| Compound | Space group | Case | expt. | Theory | Result |
|---|---|---|---|---|---|
| CoNiCuAl3 | Pm | -0.75% biaxial strain in the (010) plane | - | GGA-PBEsol | maximum distance from Al to its first-shell neighbors 3.039 Å; out-of-plane strain normal to (010) 0.993 % |
| Zn<sub>2</sub>SSe | P3m1, no. 156 | +2% biaxial strain in the (0001) plane | - | RPBE | volume 23.4 A^3/atom |
| anti-NiAs-type NbN | - | - | volume 10.55 Å³/atom (diffraction) | GGA-PBE | volume 10.8 A^3/atom |
| B2 CoAl | Pm-3m | - | bulk modulus 162 GPa (CsCl type) | CHGNet 0.3.0 (machine-learned potential) | bulk modulus 170 GPa |
| SiO<sub>2</sub> | P6<sub>2</sub>22, no. 180 | -0.8% biaxial strain in the (11-20) plane | unstrained SiO2 (phase not stated): band gap 9.0 eV (indirect) | HSE06@PBE | computed electronic band gap 7.42 eV |
| w-BN | P6<sub>3</sub>mc, no. 186 | - | BN (hexagonal (layered), P63/mmc): smallest direct gap 6.42 eV (film, 300 K, photocurrent excitation spectroscopy) | GGA-PBEsol | computed smallest direct gap 8.200 eV |
| InGaSe<sub>2</sub> | R3m, no. 160 | - | - | PBE+D3 | ΔH<sub>f</sub> -0.54 eV atom⁻¹ |
| Zr<sub>2</sub>SnSiO<sub>8</sub> | Pmmm, no. 47 | - | - | HSE | computed smallest direct gap 3.340 eV |